Simulation summary

Na2Tl3Br5, thin (100)-oriented layer, around 13 Å in thickness, indices relative to the ordered structure's axes, outermost Tl exchanged for Cs / DFT (PBEsol) / average nearest-neighbour interatomic distance: 3.037 Å / vertical height h between the lowest and highest atoms: 12.03 Å / distance from a substituted site to the nearest host atom in the film: 3.365 Å
Al2PSb [Cm] / optB88-vdW / computed widest band gap in the vicinity of the Fermi level: 0.876 eV / computed HOMO-LUMO gap: 0.876 eV
Ti2PS2 [R-3m], vanadium at the Ti position, 1/14 substitution / r²SCAN+D3(BJ) / DOS near EF (about ±0.4 eV): 0.428 states/eV per atom / electron spin polarization in an energy window around EF: 5.21 % / net spin magnetic moment per cell: 2.162 Bohr magnetons / highest spin magnetic moment among all atomic sites: 1.747 Bohr magnetons
Y3ZrAs4 [Cmmm], P at the As position (next to 4 Y and 2 Zr), 1/16 substitution / r²SCAN+SOC / DOS near EF (about ±0.4 eV): 0.248 states/eV per atom
Cs2NbCl4I2 [I4/mmm], (100) surface plane, d_slab = 7.7 Å / optB88-vdW / DOS near EF (about ±0.2 eV): 1.281 states/eV per atom
Rh2ZnSn4 [R-3m], neutral Sn self-interstitial, 28-atom supercell / r2SCAN meta-GGA / maximum host-atom displacement: 2.681 Å
ScZrRu2 [Fm-3m], neutral antisite Ru on the Zr sublattice, 32-atom supercell / r2SCAN meta-GGA (remark: doubtful: the average over energy may be far from the value at the Fermi level itself, and can even change the other way) / DOS near EF (about ±0.4 eV): 0.480 states/eV per atom
ScZrTe [P4/nmm], W at the Sc position, 1/8 substitution / DFT-LDA / DOS near EF (about ±0.4 eV): 0.780 states/eV per atom
Ti2PdCu2 [P4/nmm] / PET-MAD-S 1.6 (machine-learned potential) (remark: without LO-TO splitting) / highest phonon wavenumber at q = 0 (without LO–TO splitting): 296 1/cm
Mg3Au4Zn [P4/mmm] / rev-vdW-DF2 / DOS near EF (about ±0.2 eV): 0.246 states/eV per atom
W3MoS3Se5 [P3m1], P at the Se position (site 1 of 5), 1/15 substitution / PET-OMat-S (machine-learned potential) (remark: doubtful: it includes the strain energy of another functional's geometry) / substitution energy: 0.88 eV
In3GaP4 [I-42m], (100) surface, 14.4 Å film / DFT (PBEsol) / E_vac − E_CBM: 4.12 eV
Lu2Ni2In [P4/mbm], (100) surface, 10.8 Å film / HSE06 hybrid DFT (remark: doubtful: it includes the strain energy of another functional's geometry) / surface energy γ: 1.41 J/m²
M-type GdTaO4 / EV93 / magnetization M: 1.17 μ_B/atom [lab value: saturation moment per atom = 1.147 μB (powder, saturating magnetisation at 2 K and 9 T)]
AuAg14Bi [Amm2], neutral Ag-site vacancy (site 5 of 7), relative to the pure elements, supercell of 32 atoms / PET-OMAD-S (machine-learned potential) / defect formation energy: 1.03 eV
V9Te7Se [P1] / BEEF-vdW (remark: doubtful: the cells may differ in a second way, such as a distortion that only some of them made, so their differences needn't come from the stated change) / DOS near EF (about ±0.4 eV): 0.702 states/eV per atom
HfZr5C4N2 [C2/m] / r2SCAN meta-GGA / formation energy: -1.45 eV/atom
La3Te4 [I-43d], I substituting for Te, 1 in 16 / optPBE-vdW (remark: doubtful: it includes the strain energy of another functional's geometry) / substitution energy: 0.49 eV
Sc6Bi3SbTe2 [C2] / DFT (PBEsol) / DOS near EF (about ±0.4 eV): 0.471 states/eV per atom / ΔH_mix relative to Sc3Sb2Te (C2/c) and Sc3Bi2Te (C2/c): -0.104 meV atom⁻¹
Hf6ZrCN6 [R3m], neutral N-site vacancy (site 6 of 6), 42-atom supercell / DFT (PBEsol) / DOS near EF (about ±0.4 eV): 0.282 states/eV per atom
ScTiGe4, (010) film, about 9 Å thick (on the ordered crystal's own axes), with La for the outermost Sc / HSE06 hybrid DFT (remark: doubtful) / work function: 3.77 eV
FrK2Au3Bi2 [R-3m] / GAM / elastic stiffness constant C33: 20.31 GPa / elastic stiffness constant C44: 11.03 GPa / Poisson's ratio νH in the Hill approximation: 0.280 / polycrystalline longitudinal sound velocity: 1.827 km/s / transverse wave speed cT in a polycrystalline solid: 1.010 km/s / elastic Debye temperature θD: 99.92 K
TiSn4Se10, ultrathin sheet / r²SCAN+rVV10 / E_vac − E_CBM: 5.72 eV
Ga8Te3Se5 [Cm], ultrathin sheet, number of layers: 1 / r²SCAN+D3(BJ) (remark: doubtful) / E_vac − E_CBM: 3.84 eV